[PBEsol] GdCuF₆ (space group R-3m, no. 166), keeping the LaCuF₆ lattice: largest on-site spin moment = 6.810 μ_B
[PBEsol] Fe3GaZn2 (space group P4/mmm): largest on-site spin moment = 2.239 μ_B, orbital magnetic moment μL of the most magnetic species = 0.073 μ_B
[MS0] CuMnO₂ (space group P-1, no. 2): largest on-site spin moment = 3.660 μ_B; vs measured: ordered moment = 3.05 μB (triclinic, magnetically ordered, powder, for Mn, earlier neutron diffraction)
[HSE03] Ba₂RuBiO₆ (space group Fm-3m, no. 225) (remark: not the ground state): largest on-site spin moment = 2.193 μ_B
[HSE06] CsScMnI₆ (space group P312, no. 149), (0001) biaxial strain, ε = -3%: largest on-site spin moment = 4.504 μ_B
[PBEsol] RbErS2 (space group R-3m), at 4 GPa: largest on-site spin moment = 2.721 μ_B
[r2SCAN] Cu₄O₃ (space group I4₁/amd, no. 141), under biaxial strain of -2.4% in the (110) plane, other dimensions fixed: largest on-site spin moment = 0.628 μ_B, strain energy = 15.20 meV atom⁻¹, average in-plane normal stress (+ tensile, − compressive) = -9.033 GPa; vs measured: unstrained Cu4O3 (I41/amd): ordered moment = 0.46 μB (single crystal, for Cu, single-crystal neutron diffraction)
[HSE06] MgVS₂ (space group C2/m, no. 12): largest on-site spin moment = 2.600 μ_B
[PBEsol+SOC] L12 USn₃ (remark: not the ground state; doubtful): largest on-site spin moment = 0.865 μ_B
[HISS] Mn₂MoN (space group R3m, no. 160), under biaxial strain of +2% in the (11-20) plane, other dimensions fixed (remark: doubtful: the cells may be in different spin or electronic states, so their differences needn't come from the stated change): largest on-site spin moment = 3.605 μ_B
[PBEsol+U] MnGa₂Se₄ (space group I-4, no. 82), FM configuration: largest on-site spin moment = 4.347 μ_B; vs measured: MnGa2Se4 (I-4): ordered moment = 4.8 μB (for Mn, neutron powder diffraction at 4.2 and 3 K)
[HSE06] LaSm₃N₄ (space group Pm-3m, no. 221), under uniaxial strain of -3.6% in the [110] direction, other dimensions fixed: largest on-site spin moment = 4.958 μ_B
[PBEsol+U+SOC] Nd₂InNO₃ (space group I4mm, no. 107): largest on-site spin moment = 2.804 μ_B, maximum absolute m_orb over all atomic sites = 2.187 μ_B
[MS1] Cu₃SeF₈ (space group C222, no. 21): largest on-site spin moment = 0.378 μ_B
[r2SCAN] NiMnSb2O8 (space group Cmmm): largest on-site spin moment = 2.865 μ_B
[LDA] CrAsSe₄ (space group C2/m, no. 12), FM configuration: largest on-site spin moment = 2.116 μ_B